[PBEsol] Fe3Co3NiPd2(10-10) in P31m, film thickness 3.8 Å (remark: doubtful): surface energy per unit area = 2.29 J m⁻²
[PBEsol] In2AlP2Sb in P-3m1, neutral In vacancy, 24-atom cell, from the pure elements: E_form = 0.74 eV
[PBE] ScIn3N4 in Pm-3m, mercury incorporated on the scandium sublattice, 1-in-4 replacement (remark: doubtful: it includes the strain energy of another functional's geometry): substitution energy = 7.04 eV
[HSE06@PBE] Cs2SeBr6 in Fm-3m, (111) surface, 18.5 Å film: E_vac − E_VBM = 6.77 eV
[PBE+D3(BJ)] Co2Si-type Sr2Ge: calculated band-gap energy = 0.41 eV
[r2SCAN+D3(BJ)] CdI2-type MgI2, two-dimensional (2D) nanosheet, layer count 1: conduction-band effective mass = 0.39 m₀
[rev-vdW-DF2] W: density of states within about 0.2 eV of the Fermi energy = 0.447 states/eV per atom, mean Fermi speed = 8.035 10⁵ m/s
[PBE] Cd2Zn6S6TeSe in Pm: hole eff. mass (directional harmonic avg.) = 0.319 m₀
[PBE+D3(BJ)] B1 CdO (remark: doubtful: it includes the strain energy of another functional's geometry): enthalpy of formation = -1.08 eV/atom [experiment: formation enthalpy = -61.7 kcal/mol (monteponite, 298 K)]
[PBEsol] monoclinic HfO2(001), film thickness 10.3 Å: E_vac − E_CBM = 3.45 eV [experiment: HfO2 (phase not stated): electron affinity = 2.5 eV]
[LDA] MnTaSe2Te2 in P-6m2 (remark: not the ground state): density of states within about 0.4 eV of the Fermi energy = 0.711 states/eV per atom, spin polarisation of the electronic states near the Fermi level = -7.27 %, largest local magnetic moment (spin contribution) = 2.452 Bohr magnetons
[PBEsol] WP(110) in I41md, film thickness 3.4 Å: electron work function = 4.58 eV
[SCAN] rock-salt YN in Fm-3m, (110) surface, 3.5 Å film: calculated lowest direct bandgap = 1.018 eV [experiment: bulk YN (Fm-3m): smallest direct gap = 1.45 eV (powder, optical absorption edge)]
[PBE+D3(BJ)] ZnSiN2 in R3m: average volume per atom = 10.5 Å3/atom
[revPBE] CaAl2PbSi(11-20) in P3m1, film thickness 6.5 Å (remark: doubtful: the gap is so narrow that the bands may be crossed or inverted): calculated lowest direct bandgap = 0.128 eV
[PBE+D3(BJ)] chalcopyrite CaGeN2(110), film thickness 3.8 Å: calculated lowest direct bandgap = 1.500 eV
[PBEsol] Ti2Pt2GeSi(11-20) in R3m, film thickness 6.2 Å: mean NN distance = 2.468 angstrom, separation of the film's two opposite outermost atomic planes = 4.390 angstrom, separation of the closest pair of atoms = 2.395 angstrom
[PBE+D3] BaSnS2(010) in P21/c, film thickness 12.0 Å: E_vac − E_VBM = 3.61 eV
[r²SCAN] NbCrGe(10-10) in P-62m, film thickness 11.6 Å (remark: doubtful): electron work function = 4.30 eV
[PBE] Ru3Pt in Pm-3m, (111) surface, 6.6 Å film: density of states within about 0.2 eV of the Fermi energy = 1.174 states/eV per atom
[PBEsol+D3] Ga2TeSe in R3m: calculated band-gap energy = 0.20 eV [experiment: GaTe0.5Se0.5 (alloy, monoclinic, C2/m): band gap = 1.8 eV (nanostructure, photoluminescence)]
[PBE] ScAlN2, (11-20) slab, approximately 8 Å thick, {110} in cubic notation, with indium replacing the outermost aluminum: E_vac − E_CBM = 3.32 eV
[PBE] LuGaAl2O6 in R3, cadmium incorporated on the gallium sublattice, 1-in-4 replacement: total magnetization of the cell = 0.999 Bohr magnetons, largest local magnetic moment (spin contribution) = 0.086 Bohr magnetons
[PBE] rock salt TaC, tungsten incorporated on the tantalum sublattice, 1-in-16 replacement: density of states within about 0.4 eV of the Fermi energy = 0.316 states/eV per atom
[PBEsol] InBi(100) in P4/nmm, film thickness 14.7 Å: electron work function = 4.13 eV
[PBE] Ge6SiC(11-20) in P3m1, film thickness 7.7 Å: surface energy per unit area = 0.66 J m⁻²
[PBE+D3(BJ)] VSnSe4 in P2/m: average interlayer distance d = 5.681 angstrom
[PBE] RuCoAl4 in I4/mmm: density of states within about 0.4 eV of the Fermi energy = 0.419 states/eV per atom, largest normal-mode wavenumber at the simulation cell's Brillouin-zone center = 446.6 1/cm
[r²SCAN] PdNiSi in P-62m, platinum incorporated on the palladium sublattice, x_Pt = 16.7%: density of states within about 0.4 eV of the Fermi energy = 0.229 states/eV per atom
[PBE] Na2Re2AsP in P4mm, tellurium incorporated on the phosphorus sublattice, doped at 1 in 4, biaxially strained by +3% in the (001) plane: substitution energy = 1.07 eV
[PBEsol] HfSnSi2O8 in I-4m2: bulk modulus B = 217 GPa
[PBEsol] ZrTaB4 in P6/mmm, molybdenum incorporated on the zirconium sublattice, 1-in-4 replacement: substitution energy = 2.41 eV